Computed values

r2SCAN run on trigonal Cu₂ThN₂ (P-3), at 6 GPa finished: V/N = 13.0 A^3/atom
LDA+U run on rutile FeF2 (P42/mnm) finished: V/N = 11.6 A^3/atom [experiment: volume 12.16 Å³/atom (diffraction)]